Relaxed structures from a DFT study of Ir on Dy's site in Dy2O3 (Ia-3)

They can include metastable forms and reference structures, such as a clean host or a free molecule. Learned potentials proposed many of the starting structures, and made any amorphous part.

A periodic cell (Dy31IrO48), relaxed in r2SCAN with forces of up to 0.14 eV/Å left:
80
Lattice="0 0 -10.5989 0 10.5989 0 10.5989 0 0" pbc="T T T"
Dy 7.986 2.257 -10.585
Dy 2.629 2.967 -10.574
O 9.186 9.28 -9.651
O 3.826 1.378 -9.555
O 6.812 3.921 -9.559
O 1.496 6.696 -9.564
O 9.649 1.411 -9.282
O 1.044 3.827 -9.224
O 6.351 6.814 -9.242
O 4.217 9.11 -9.232
O 1.318 9.648 -9.188
O 6.695 1.036 -9.104
O 3.925 4.251 -9.1
O 9.227 6.381 -9.115
Dy 5.314 2.652 -8.295
Dy 0.014 7.986 -8.344
Dy 2.968 0.026 -7.972
Dy 7.613 5.31 -7.96
Dy 8.339 10.581 -7.99
Dy 2.305 5.314 -7.949
Dy 0.027 2.63 -7.633
Dy 5.288 7.957 -7.618
O 1.378 1.045 -6.774
O 9.238 4.245 -6.818
O 3.923 6.353 -6.793
O 6.677 9.556 -6.815
O 4.251 1.501 -6.675
O 6.352 3.809 -6.677
O 1.041 6.813 -6.681
O 9.562 9.101 -6.699
O 9.111 1.369 -6.384
O 6.788 6.674 -6.355
O 3.783 9.238 -6.356
O 1.499 3.925 -6.35
Dy 5.298 0 -5.301
Dy 10.598 0 -5.303
Dy 2.651 2.306 -5.286
Dy 7.956 2.982 -5.313
Dy 5.297 5.299 -5.303
Dy 10.598 5.299 -5.302
Dy 2.64 7.615 -5.291
Dy 7.945 8.292 -5.318
O 9.095 6.671 -4.255
O 6.813 1.36 -4.249
O 3.807 3.924 -4.249
O 1.486 9.23 -4.221
O 1.035 1.497 -3.905
O 9.556 3.784 -3.923
O 4.245 6.789 -3.927
O 6.346 9.096 -3.929
O 3.92 1.042 -3.788
O 6.674 4.246 -3.812
O 1.359 6.353 -3.787
O 9.219 9.553 -3.829
Dy 5.31 2.641 -2.987
Dy 10.571 7.969 -2.971
Dy 8.291 5.283 -2.654
Dy 2.256 0.017 -2.614
Dy 2.983 5.288 -2.644
Dy 7.63 10.573 -2.633
Dy 10.581 2.612 -2.26
Dy 5.282 7.946 -2.309
O 1.368 4.218 -1.49
O 6.671 6.347 -1.504
O 3.901 9.563 -1.5
O 9.279 0.95 -1.415
O 6.378 1.488 -1.371
O 4.244 3.783 -1.363
O 9.551 6.773 -1.38
O 0.949 9.187 -1.32
O 1.411 1.319 -0.951
O 9.1 3.902 -1.037
O 3.784 6.678 -1.045
O 6.771 9.221 -1.05
Ir 0.001 0.002 -0.001
Dy 5.298 -0.001 -0.002
Dy 5.298 5.299 -0.004
Dy 10.597 5.299 -0.003
Dy 7.968 7.632 -0.029
Dy 2.611 8.339 -0.02

A periodic cell (Dy31IrO48, charge +2, atomic moments summing to 1.9 μB), relaxed in r2SCAN:
80
Lattice="0 0 -10.5989 0 10.5989 0 10.5989 0 0" pbc="T T T"
Dy 7.947 2.281 -10.579
Dy 2.656 2.991 -10.549
O 9.258 9.339 -9.753
O 3.829 1.379 -9.56
O 6.818 3.916 -9.562
O 1.494 6.719 -9.561
O 9.744 1.341 -9.339
O 1.258 9.75 -9.262
O 1.04 3.832 -9.222
O 6.35 6.814 -9.245
O 4.179 9.106 -9.235
O 6.716 1.04 -9.106
O 3.921 4.248 -9.104
O 9.232 6.418 -9.109
Dy 5.319 2.66 -8.286
Dy 0.02 7.947 -8.32
Dy 7.614 5.317 -7.95
Dy 8.316 10.58 -7.95
Dy 2.99 0.052 -7.944
Dy 2.314 5.32 -7.941
Dy 0.05 2.657 -7.611
Dy 5.28 7.948 -7.618
O 1.378 1.041 -6.77
O 9.242 4.247 -6.817
O 3.918 6.356 -6.788
O 6.681 9.56 -6.822
O 4.247 1.497 -6.679
O 6.355 3.814 -6.682
O 1.037 6.819 -6.686
O 9.558 9.104 -6.722
O 9.105 1.366 -6.419
O 1.496 3.922 -6.353
O 6.783 6.679 -6.358
O 3.783 9.243 -6.354
Dy 5.298 0 -5.302
Dy 10.597 -0.001 -5.302
Dy 2.659 2.315 -5.28
Dy 7.947 2.983 -5.32
Dy 5.298 5.299 -5.302
Dy 10.597 5.299 -5.302
Dy 2.65 7.615 -5.284
Dy 7.938 8.284 -5.324
O 6.814 1.356 -4.25
O 9.099 6.676 -4.251
O 3.813 3.919 -4.245
O 1.491 9.232 -4.185
O 1.039 1.494 -3.882
O 9.559 3.778 -3.918
O 4.242 6.784 -3.922
O 6.35 9.101 -3.925
O 3.915 1.038 -3.782
O 6.678 4.243 -3.817
O 1.355 6.351 -3.787
O 9.218 9.557 -3.834
Dy 5.317 2.65 -2.986
Dy 10.546 7.941 -2.994
Dy 2.28 0.018 -2.654
Dy 2.982 5.281 -2.654
Dy 8.283 5.277 -2.662
Dy 7.606 10.546 -2.66
Dy 10.577 2.65 -2.284
Dy 5.277 7.939 -2.318
O 1.365 4.181 -1.496
O 6.676 6.351 -1.5
O 3.88 9.559 -1.498
O 6.417 1.492 -1.368
O 4.246 3.784 -1.359
O 9.556 6.767 -1.382
O 9.338 0.848 -1.341
O 0.852 9.257 -1.265
O 9.103 3.88 -1.042
O 3.778 6.683 -1.041
O 6.767 9.219 -1.043
O 1.338 1.258 -0.851
Dy 7.941 7.607 -0.054
Dy 5.298 -0.001 -0.002
Ir 10.597 0 -0.002
Dy -0.001 5.3 -0.003
Dy 5.298 5.299 -0.003
Dy 2.65 8.317 -0.025

A periodic cell (Dy31IrO48, charge +4, atomic moments summing to 2 μB), relaxed in r2SCAN with forces of up to 0.19 eV/Å left:
80
Lattice="0 0 -10.5989 0 10.5989 0 10.5989 0 0" pbc="T T T"
Dy 7.923 2.299 -10.58
Dy 2.666 3.006 -10.533
O 9.284 9.369 -9.83
O 3.829 1.381 -9.567
O 6.816 3.912 -9.566
O 1.492 6.735 -9.558
O 9.824 1.314 -9.372
O 1.229 9.827 -9.288
O 1.034 3.832 -9.22
O 6.348 6.813 -9.247
O 4.167 9.104 -9.234
O 6.734 1.042 -9.109
O 3.92 4.246 -9.106
O 9.231 6.433 -9.106
Dy 5.322 2.658 -8.283
Dy 0.022 7.926 -8.303
Dy 7.623 5.321 -7.954
Dy 3.003 0.068 -7.932
Dy 2.317 5.324 -7.943
Dy 8.299 10.577 -7.927
Dy 0.068 2.667 -7.596
Dy 5.274 7.949 -7.625
O 1.381 1.034 -6.768
O 9.244 4.249 -6.816
O 3.915 6.361 -6.782
O 6.686 9.562 -6.822
O 4.246 1.495 -6.68
O 6.36 3.817 -6.684
O 1.035 6.82 -6.689
O 9.554 9.105 -6.738
O 9.103 1.367 -6.436
O 1.494 3.921 -6.355
O 6.78 6.68 -6.365
O 3.784 9.244 -6.351
Dy 5.298 -0.001 -5.302
Dy 10.598 0 -5.302
Dy 2.658 2.318 -5.277
Dy 7.949 2.974 -5.326
Dy 5.298 5.299 -5.302
Dy 10.597 5.299 -5.303
Dy 2.648 7.624 -5.277
Dy 7.939 8.28 -5.326
O 6.811 1.354 -4.253
O 3.816 3.918 -4.238
O 9.103 6.677 -4.249
O 1.493 9.232 -4.168
O 1.043 1.492 -3.865
O 9.562 3.779 -3.914
O 4.236 6.78 -3.919
O 6.35 9.104 -3.924
O 3.911 1.036 -3.781
O 6.681 4.237 -3.821
O 1.353 6.349 -3.788
O 9.216 9.564 -3.836
Dy 5.322 2.649 -2.978
Dy 10.529 7.931 -3.008
Dy 2.298 0.02 -2.677
Dy 8.278 5.275 -2.661
Dy 7.593 10.53 -2.672
Dy 2.973 5.277 -2.65
Dy 10.575 2.673 -2.301
Dy 5.274 7.94 -2.321
O 1.365 4.166 -1.498
O 6.676 6.352 -1.497
O 3.863 9.556 -1.494
O 6.43 1.494 -1.37
O 4.247 3.785 -1.357
O 9.563 6.766 -1.384
O 9.367 0.772 -1.315
O 0.773 9.285 -1.232
O 9.105 3.864 -1.046
O 3.78 6.687 -1.038
O 6.767 9.218 -1.037
O 1.312 1.229 -0.773
Dy 7.93 7.592 -0.071
Dy 5.298 0 -0.003
Ir 10.597 -0.001 -0.003
Dy 5.298 5.299 -0.003
Dy 10.598 5.3 -0.003
Dy 2.673 8.299 -0.024

A periodic cell (Dy31IrO48, charge -2), relaxed in r2SCAN with forces of up to 0.12 eV/Å left:
80
Lattice="0 0 -10.5989 0 10.5989 0 10.5989 0 0" pbc="T T T"
Dy 5.304 0.007 -10.579
Dy 7.954 2.317 -10.575
Dy 2.626 2.949 -10.592
O 1.495 6.671 -9.569
O 9.171 9.329 -9.633
O 3.803 1.385 -9.531
O 6.782 3.937 -9.533
O 1.057 3.817 -9.22
O 6.38 6.826 -9.233
O 4.273 9.124 -9.206
O 1.374 9.605 -9.237
O 6.618 1.037 -9.081
O 3.92 4.251 -9.105
O 9.234 6.38 -9.115
O 9.245 1.84 -8.986
Dy 0.01 8.028 -8.377
Dy 5.29 2.652 -8.277
Dy 2.956 0.009 -7.983
Dy 8.334 0.077 -8.007
Dy 2.302 5.312 -7.955
Dy 7.612 5.306 -7.953
Dy 10.587 2.671 -7.593
Dy 5.304 7.972 -7.612
O 1.364 1.053 -6.793
O 9.203 4.274 -6.777
O 3.93 6.345 -6.801
O 6.677 9.579 -6.803
O 4.232 1.502 -6.655
O 6.328 3.817 -6.658
O 1.028 6.818 -6.722
O 9.543 9.117 -6.73
O 3.797 9.227 -6.359
O 9.084 1.382 -6.281
O 1.52 3.951 -6.329
O 6.784 6.671 -6.341
Dy 10.572 0.01 -5.308
Dy 2.622 2.29 -5.256
Dy 7.938 2.986 -5.284
Dy 5.278 5.302 -5.279
Dy 10.586 5.298 -5.321
Dy 2.614 7.606 -5.305
Dy 7.949 8.313 -5.33
Dy 5.284 10.594 -5.289
O 1.426 9.231 -4.426
O 9.075 6.651 -4.283
O 6.774 1.369 -4.236
O 3.773 3.94 -4.219
O 1.018 1.464 -3.903
O 9.553 3.768 -3.912
O 1.356 6.264 -3.899
O 4.25 6.805 -3.916
O 6.345 9.098 -3.926
O 3.883 1.007 -3.791
O 6.646 4.246 -3.781
O 9.199 9.554 -3.834
Dy 5.256 2.625 -2.976
Dy -0.001 7.93 -2.997
Dy 8.3 5.279 -2.657
Dy 2.954 5.384 -2.607
Dy 2.247 10.43 -2.599
Dy 7.639 10.588 -2.609
Dy 5.29 7.968 -2.283
Dy 0.007 2.56 -2.248
O 1.792 8.298 -1.968
O 1.369 4.224 -1.483
O 6.708 6.359 -1.5
O 4.014 9.645 -1.477
O 9.254 0.988 -1.41
O 6.34 1.492 -1.382
O 4.236 3.8 -1.358
O 9.558 6.758 -1.391
O 1.5 1.278 -1.032
O 9.104 3.916 -1.047
O 3.91 6.659 -0.984
O 6.798 9.226 -1.042
Ir 0.075 10.492 -0.15
Dy 0.003 5.29 -0.004
Dy 5.326 5.296 0
Dy 8.004 7.657 -0.028
Dy 2.627 8.291 -0.044

A periodic cell (Dy31IrO48, charge -1, atomic moments summing to 0.9 μB), relaxed in r2SCAN with forces of up to 0.18 eV/Å left:
80
Lattice="0 0 -10.5989 0 10.5989 0 10.5989 0 0" pbc="T T T"
Dy 7.95 2.305 -10.582
Dy 2.617 2.953 -10.583
O 3.809 1.377 -9.556
O 6.778 3.939 -9.555
O 1.497 6.679 -9.567
O 9.15 9.306 -9.62
O 1.047 3.824 -9.221
O 6.359 6.817 -9.248
O 4.252 9.12 -9.224
O 1.349 9.617 -9.216
O 6.636 1.032 -9.103
O 9.373 1.706 -9.092
O 3.914 4.249 -9.112
O 9.23 6.381 -9.121
Dy 0.012 8.012 -8.361
Dy 5.295 2.649 -8.293
Dy 2.959 0.016 -7.99
Dy 8.332 0.049 -7.996
Dy 2.302 5.311 -7.955
Dy 7.613 5.306 -7.963
Dy 0 2.654 -7.606
Dy 5.303 7.968 -7.624
O 1.373 1.046 -6.786
O 9.225 4.27 -6.792
O 3.935 6.347 -6.812
O 6.681 9.567 -6.812
O 4.244 1.5 -6.675
O 6.347 3.807 -6.677
O 1.036 6.815 -6.699
O 9.562 9.114 -6.712
O 6.792 6.675 -6.361
O 3.796 9.231 -6.367
O 9.113 1.375 -6.304
O 1.519 3.945 -6.331
Dy 2.641 2.292 -5.283
Dy 7.956 2.987 -5.298
Dy -0.001 5.295 -5.308
Dy 5.299 5.297 -5.307
Dy 2.641 7.607 -5.319
Dy 7.955 8.302 -5.331
Dy 5.299 10.597 -5.308
Dy 10.597 10.597 -5.307
O 3.804 3.921 -4.254
O 9.077 6.648 -4.286
O 1.485 9.22 -4.318
O 6.803 1.363 -4.248
O 1.034 1.478 -3.901
O 9.561 3.776 -3.916
O 4.249 6.789 -3.937
O 6.353 9.096 -3.94
O 3.917 1.026 -3.804
O 6.662 4.246 -3.804
O 1.373 6.322 -3.828
O 9.222 9.55 -3.828
Dy 5.294 2.627 -2.992
Dy 10.597 7.938 -3.013
Dy 2.983 5.291 -2.651
Dy 8.294 5.283 -2.66
Dy 2.268 10.541 -2.618
Dy 7.637 10.579 -2.625
Dy 10.586 2.581 -2.252
Dy 5.303 7.946 -2.321
O 1.367 4.214 -1.494
O 6.682 6.344 -1.503
O 1.242 8.868 -1.538
O 3.966 9.565 -1.51
O 9.246 0.98 -1.398
O 6.347 1.478 -1.39
O 4.239 3.779 -1.368
O 9.549 6.769 -1.395
O 3.822 6.656 -1.057
O 6.789 9.218 -1.057
O 1.448 1.286 -0.994
O 9.1 3.916 -1.048
Ir 10.596 0.003 -0.002
Dy 5.299 5.297 -0.007
Dy 10.598 5.298 -0.009
Dy 7.98 7.641 -0.035
Dy 2.649 8.288 -0.031
Dy 5.299 10.598 -0.007

A periodic cell (Dy31IrO48, charge +1, atomic moments summing to 1 μB), relaxed in r2SCAN with forces of up to 0.11 eV/Å left:
80
Lattice="0 0 -10.5989 0 10.5989 0 10.5989 0 0" pbc="T T T"
Dy 7.972 2.266 -10.569
Dy 2.638 2.981 -10.569
O 9.213 9.312 -9.693
O 3.825 1.38 -9.559
O 6.814 3.917 -9.561
O 1.494 6.712 -9.567
O 9.693 1.365 -9.302
O 1.043 3.828 -9.222
O 6.35 6.814 -9.242
O 4.19 9.108 -9.237
O 1.28 9.716 -9.243
O 6.701 1.037 -9.103
O 3.919 4.248 -9.104
O 9.23 6.394 -9.108
Dy 5.316 2.657 -8.291
Dy 0.014 7.969 -8.342
Dy 2.983 0.041 -7.959
Dy 7.613 5.312 -7.956
Dy 8.321 10.58 -7.964
Dy 2.307 5.321 -7.948
Dy 0.032 2.644 -7.622
Dy 5.279 7.952 -7.62
O 1.377 1.042 -6.777
O 9.238 4.248 -6.816
O 3.919 6.352 -6.789
O 6.673 9.552 -6.817
O 4.246 1.5 -6.678
O 6.352 3.811 -6.678
O 1.037 6.819 -6.686
O 9.56 9.103 -6.712
O 9.108 1.368 -6.398
O 1.496 3.922 -6.355
O 6.785 6.677 -6.357
O 3.781 9.24 -6.355
Dy 5.298 0 -5.303
Dy 10.598 -0.001 -5.303
Dy 2.653 2.31 -5.281
Dy 7.953 2.984 -5.316
Dy 5.298 5.299 -5.302
Dy 10.598 5.299 -5.302
Dy 2.643 7.614 -5.289
Dy 7.943 8.287 -5.322
O 6.816 1.358 -4.248
O 3.812 3.922 -4.247
O 9.101 6.676 -4.249
O 1.488 9.23 -4.206
O 1.035 1.495 -3.892
O 9.559 3.78 -3.917
O 4.244 6.787 -3.925
O 6.35 9.099 -3.926
O 3.923 1.045 -3.787
O 6.677 4.246 -3.814
O 1.359 6.35 -3.788
O 9.22 9.556 -3.827
Dy 5.316 2.646 -2.984
Dy 10.563 7.955 -2.981
Dy 8.289 5.279 -2.656
Dy 2.276 0.019 -2.64
Dy 2.984 5.285 -2.648
Dy 7.613 10.556 -2.644
Dy 10.584 2.63 -2.262
Dy 5.281 7.941 -2.313
O 1.367 4.204 -1.495
O 6.677 6.35 -1.498
O 3.895 9.56 -1.501
O 9.316 0.883 -1.362
O 6.407 1.491 -1.367
O 4.247 3.784 -1.362
O 9.554 6.77 -1.381
O 0.904 9.232 -1.302
O 9.101 3.886 -1.038
O 3.782 6.681 -1.044
O 6.771 9.218 -1.044
O 1.383 1.286 -0.91
Dy 5.298 0 -0.003
Ir 10.597 -0.001 -0.003
Dy 5.298 5.299 -0.002
Dy 10.597 5.299 -0.003
Dy 7.959 7.618 -0.035
Dy 2.625 8.332 -0.034

A periodic cell (Dy31IrO48, charge +3, atomic moments summing to 2.9 μB), relaxed in r2SCAN:
80
Lattice="0 0 -10.5989 0 10.5989 0 10.5989 0 0" pbc="T T T"
Dy 7.924 2.298 -10.58
Dy 2.672 3.011 -10.539
O 9.283 9.358 -9.809
O 3.827 1.38 -9.564
O 6.818 3.916 -9.567
O 1.49 6.734 -9.559
O 9.809 1.314 -9.363
O 1.24 9.805 -9.286
O 1.037 3.83 -9.22
O 6.346 6.813 -9.246
O 4.169 9.104 -9.234
O 6.733 1.041 -9.111
O 3.919 4.248 -9.103
O 9.231 6.431 -9.107
Dy 5.324 2.663 -8.284
Dy 0.021 7.926 -8.302
Dy 3.01 0.061 -7.928
Dy 2.317 5.327 -7.938
Dy 7.614 5.321 -7.947
Dy 8.298 10.576 -7.929
Dy 0.062 2.674 -7.589
Dy 5.275 7.942 -7.617
O 1.381 1.037 -6.771
O 9.243 4.251 -6.817
O 3.915 6.357 -6.783
O 6.681 9.563 -6.824
O 4.247 1.498 -6.68
O 6.356 3.816 -6.685
O 1.034 6.821 -6.685
O 9.554 9.107 -6.736
O 9.104 1.367 -6.435
O 1.496 3.92 -6.353
O 6.781 6.681 -6.36
O 3.784 9.243 -6.349
Dy 5.298 -0.001 -5.302
Dy 10.597 0 -5.302
Dy 2.663 2.319 -5.276
Dy 7.943 2.983 -5.326
Dy 5.298 5.299 -5.302
Dy 10.597 5.299 -5.302
Dy 2.654 7.615 -5.278
Dy 7.934 8.279 -5.327
O 6.812 1.355 -4.255
O 9.101 6.678 -4.251
O 3.816 3.917 -4.244
O 1.492 9.232 -4.169
O 1.043 1.49 -3.868
O 9.562 3.777 -3.919
O 4.241 6.782 -3.918
O 6.349 9.101 -3.924
O 3.915 1.035 -3.78
O 6.682 4.241 -3.821
O 1.353 6.347 -3.787
O 9.215 9.562 -3.833
Dy 5.321 2.655 -2.987
Dy 10.534 7.924 -3.015
Dy 2.299 0.021 -2.675
Dy 2.983 5.277 -2.657
Dy 8.28 5.272 -2.666
Dy 7.586 10.537 -2.676
Dy 10.576 2.672 -2.302
Dy 5.273 7.935 -2.32
O 1.366 4.168 -1.496
O 6.677 6.349 -1.5
O 3.863 9.556 -1.493
O 6.428 1.494 -1.37
O 4.25 3.785 -1.358
O 9.56 6.769 -1.384
O 9.356 0.794 -1.319
O 0.788 9.284 -1.242
O 9.106 3.865 -1.045
O 3.778 6.683 -1.037
O 6.77 9.218 -1.039
O 1.314 1.24 -0.795
Dy 7.924 7.588 -0.065
Dy 5.298 0 -0.003
Ir 10.597 0 -0.003
Dy 5.298 5.299 -0.003
Dy 10.597 5.299 -0.003
Dy 2.672 8.3 -0.023

A periodic cell (Dy31IrO48, charge -4), relaxed in r2SCAN with forces of up to 0.17 eV/Å left:
80
Lattice="0 0 -10.5989 0 10.5989 0 10.5989 0 0" pbc="T T T"
Dy 5.315 0.007 -10.595
Dy 10.58 5.27 -10.587
Dy 7.946 7.59 -10.582
Dy 2.598 8.312 -10.56
Dy 2.527 2.967 -10.483
Ir 0.327 1.328 -10.321
O 6.812 3.889 -9.57
O 1.474 6.671 -9.588
O 3.879 1.4 -9.549
O 8.857 9.045 -9.319
O 6.319 6.75 -9.22
O 4.322 9.128 -9.22
O 6.654 1.008 -9.095
O 1.054 4.051 -9.078
O 3.952 4.273 -9.055
O 9.199 6.262 -9.122
O 9.324 1.551 -9.039
O 1.513 9.302 -8.867
Dy 5.331 2.626 -8.309
Dy 10.551 7.979 -8.31
Dy 2.922 0.039 -8.019
Dy 7.615 5.252 -7.964
Dy 2.317 5.372 -7.944
Dy 8.28 10.569 -7.943
Dy 0.1 2.588 -7.699
Dy 5.314 7.97 -7.619
O 9.23 4.236 -6.796
O 3.968 6.377 -6.77
O 6.659 9.538 -6.762
O 1.398 1.033 -6.711
O 4.266 1.521 -6.662
O 6.358 3.786 -6.651
O 1.03 6.788 -6.672
O 9.563 9.091 -6.605
O 3.798 9.234 -6.358
O 9.118 1.36 -6.267
O 1.556 3.937 -6.311
O 6.809 6.648 -6.346
Dy 10.582 0.009 -5.262
Dy 2.647 2.291 -5.274
Dy 7.997 2.971 -5.275
Dy 0.011 5.261 -5.321
Dy 5.306 5.287 -5.294
Dy 2.635 7.61 -5.324
Dy 7.955 8.275 -5.293
Dy 5.271 10.592 -5.322
O 6.75 1.365 -4.296
O 9.1 6.643 -4.3
O 1.468 9.196 -4.338
O 3.808 3.932 -4.24
O 6.304 9.059 -3.957
O 1.062 1.472 -3.928
O 9.578 3.826 -3.924
O 4.252 6.798 -3.923
O 3.934 1.013 -3.816
O 6.662 4.241 -3.798
O 1.386 6.311 -3.837
O 9.199 9.506 -3.787
Dy 5.274 2.628 -2.976
Dy 0.019 7.924 -2.994
Dy 8.29 5.302 -2.663
Dy 7.573 10.596 -2.679
Dy 2.999 5.311 -2.606
Dy 2.321 10.5 -2.642
Dy 5.296 7.94 -2.284
Dy 0.064 2.613 -2.244
O 9.023 1.287 -1.876
O 1.283 8.844 -1.55
O 1.397 4.338 -1.464
O 6.645 6.314 -1.517
O 3.995 9.554 -1.499
O 6.288 1.472 -1.385
O 4.264 3.812 -1.382
O 9.528 6.815 -1.391
O 1.787 1.381 -1.231
O 9.021 4.027 -1.064
O 6.808 9.202 -1.063
O 3.83 6.668 -1.005
Dy 8.071 2.265 -0.085
Dy 5.299 5.249 -0.004

A periodic cell (Dy31IrO48, charge -3, atomic moments summing to 1 μB), relaxed in r2SCAN with forces of up to 0.14 eV/Å left:
80
Lattice="0 0 -10.5989 0 10.5989 0 10.5989 0 0" pbc="T T T"
Dy 10.591 5.306 -10.589
Dy 7.944 7.603 -10.58
Dy 2.607 8.306 -10.565
Dy 5.314 10.593 -10.596
Dy 2.578 2.983 -10.484
Ir 0.385 1.194 -10.279
O 6.8 3.896 -9.578
O 1.484 6.663 -9.58
O 3.882 1.395 -9.548
O 8.872 9.07 -9.332
O 6.321 6.753 -9.221
O 4.321 9.128 -9.219
O 6.682 1.031 -9.114
O 9.4 1.608 -9.12
O 1.037 3.996 -9.112
O 3.939 4.262 -9.061
O 9.204 6.275 -9.121
O 1.513 9.312 -8.884
Dy 5.33 2.629 -8.303
Dy 10.553 7.986 -8.306
Dy 2.93 0.032 -8.007
Dy 7.616 5.26 -7.966
Dy 8.288 10.585 -7.955
Dy 2.303 5.356 -7.943
Dy 0.095 2.619 -7.629
Dy 5.314 7.968 -7.618
O 9.231 4.242 -6.786
O 3.956 6.365 -6.78
O 6.674 9.556 -6.784
O 1.4 1.039 -6.706
O 4.27 1.521 -6.66
O 6.361 3.789 -6.657
O 1.028 6.785 -6.67
O 9.565 9.104 -6.612
O 6.807 6.653 -6.351
O 3.803 9.229 -6.355
O 9.132 1.379 -6.301
O 1.537 3.933 -6.311
Dy 10.583 0.006 -5.266
Dy 2.655 2.29 -5.271
Dy 7.984 2.978 -5.277
Dy 0.002 5.281 -5.309
Dy 5.306 5.292 -5.295
Dy 2.638 7.608 -5.323
Dy 7.955 8.278 -5.3
Dy 5.277 10.591 -5.325
O 6.756 1.366 -4.297
O 9.089 6.643 -4.285
O 1.474 9.203 -4.327
O 3.806 3.932 -4.239
O 6.306 9.058 -3.966
O 1.063 1.474 -3.912
O 9.579 3.818 -3.917
O 4.247 6.79 -3.926
O 3.931 1.014 -3.815
O 6.668 4.241 -3.797
O 1.377 6.314 -3.822
O 9.203 9.516 -3.792
Dy 5.273 2.632 -2.985
Dy 0.012 7.933 -2.985
Dy 7.57 10.588 -2.685
Dy 2.99 5.304 -2.61
Dy 8.291 5.299 -2.648
Dy 2.319 10.493 -2.649
Dy 0.029 2.617 -2.279
Dy 5.296 7.935 -2.294
O 9.007 1.296 -1.854
O 1.394 4.286 -1.452
O 6.647 6.312 -1.512
O 1.268 8.866 -1.534
O 3.991 9.554 -1.5
O 6.276 1.475 -1.387
O 4.254 3.801 -1.372
O 9.529 6.809 -1.386
O 1.732 1.344 -1.169
O 6.803 9.203 -1.067
O 9.062 3.998 -1.043
O 3.822 6.663 -1.017
Dy 7.992 2.277 -0.103
Dy 5.294 5.265 -0.005

A periodic cell (Dy31IrO48), relaxed in r2SCAN with forces of up to 0.13 eV/Å left:
80
Lattice="0 0 -10.5989 0 10.5989 0 10.5989 0 0" pbc="T T T"
Dy 0.064 0.046 -10.558
Dy 5.272 0.044 -10.581
Dy 5.29 5.302 -10.596
Dy 7.948 7.634 -10.582
Dy 2.668 8.335 -10.563
O 3.66 1.359 -9.569
O 6.784 3.931 -9.557
O 1.503 6.692 -9.553
O 9.164 9.246 -9.552
O 9.553 1.505 -9.221
O 1.021 3.828 -9.233
O 6.308 6.829 -9.219
O 6.667 1.055 -9.109
O 3.911 4.248 -9.105
O 9.222 6.371 -9.088
O 4.264 9.229 -9.143
O 1.513 9.602 -9.042
Dy 5.264 2.621 -8.31
Dy 0.049 7.976 -8.281
Ir 3.086 0.002 -7.953
Dy 8.298 0 -7.952
Dy 2.3 5.299 -7.951
Dy 7.599 5.299 -7.951
Dy 0.051 2.622 -7.622
Dy 5.264 7.979 -7.592
O 1.513 0.997 -6.862
O 4.265 1.37 -6.76
O 9.222 4.227 -6.815
O 3.913 6.351 -6.796
O 6.666 9.544 -6.793
O 6.308 3.771 -6.682
O 1.022 6.772 -6.669
O 9.552 9.094 -6.681
O 9.165 1.352 -6.35
O 1.503 3.906 -6.348
O 6.784 6.668 -6.346
O 3.647 9.244 -6.342
Dy 2.668 2.264 -5.34
Dy 7.948 2.965 -5.321
Dy 5.29 5.297 -5.306
Dy 10.585 5.278 -5.302
Dy 2.615 7.593 -5.301
Dy 7.955 8.286 -5.301
Dy 0.065 10.554 -5.344
Dy 5.272 10.556 -5.321
O 6.778 1.351 -4.279
O 3.8 3.914 -4.271
O 9.101 6.668 -4.251
O 1.491 9.205 -4.212
O 1.054 1.492 -3.975
O 9.53 3.791 -3.941
O 4.245 6.799 -3.928
O 6.344 9.088 -3.927
O 3.927 1.034 -3.829
O 6.67 4.245 -3.817
O 1.348 6.331 -3.795
O 9.24 9.562 -3.822
Dy 5.294 2.646 -3.006
Dy 10.591 7.952 -2.971
Dy 2.309 0 -2.652
Dy 7.612 0 -2.652
Dy 2.987 5.3 -2.653
Dy 8.278 5.3 -2.651
Dy 10.592 2.648 -2.333
Dy 5.296 7.953 -2.297
O 9.24 1.038 -1.483
O 1.349 4.268 -1.509
O 6.669 6.352 -1.485
O 3.928 9.564 -1.476
O 6.346 1.511 -1.378
O 4.245 3.801 -1.376
O 9.531 6.809 -1.363
O 1.053 9.108 -1.328
O 1.49 1.394 -1.091
O 9.101 3.931 -1.052
O 3.8 6.684 -1.032
O 6.781 9.247 -1.028
Dy 7.956 2.313 -0.003
Dy 2.615 3.006 -0.003
Dy 10.585 5.32 -0.003
